DFT results

Crystal, Space group, Case, Theory, Remark, Result, experiment
TiNb2N3, P4/mmm, +2.25% shear strain between [110] and [001], DFT-PBEsol, -, density of states N(E) averaged over approximately EF ± 0.4 eV 0.464 states/eV per atom; total energy per atom referenced to zero strain 1.532 meV per atom; shear stress 2.295 GPa, -
YGa2AlAs4, Pm, -, MACE-MPA-0 (machine-learned potential), -, B0 57 GPa, -
TaMo2ReS8, P2/m, at 3 GPa, DFT (LDA), -, volume per atom 16.0 Å³/atom, -
K4SnO4, P-1, -1.5% biaxial strain in the (001) plane, DFT-PBEsol, -, longest Sn bond length in the first coordination shell 1.989 angstrom; (001) out-of-plane strain 1.596 %, -
L12 Ni3Pt, -, -, DFT-PBE, -, density of states N(E) averaged over approximately EF ± 0.2 eV 1.634 states/eV per atom; average vF 2.509 10⁵ m/s; degree of spin polarisation around EF -67.34 %; largest local spin magnetic moment μ_spin 0.719 Bohr magnetons, -
ordered NiSi0.25Ge0.75, Pm, -, DFT-PBEsol, -, density of states N(E) averaged over approximately EF ± 0.2 eV 0.292 states/eV per atom, -
HfCrC2, P4/mmm, -, MACE-MPA-0 (machine-learned potential), not the ground state, B0 216 GPa, -
C54 TiSi2, Fddd, +0.75% uniaxial strain along [010], DFT-PBEsol, -, volume per atom 13.9 Å³/atom, unstrained TiSi2 (Fddd): volume 14.14 Å³/atom (diffraction)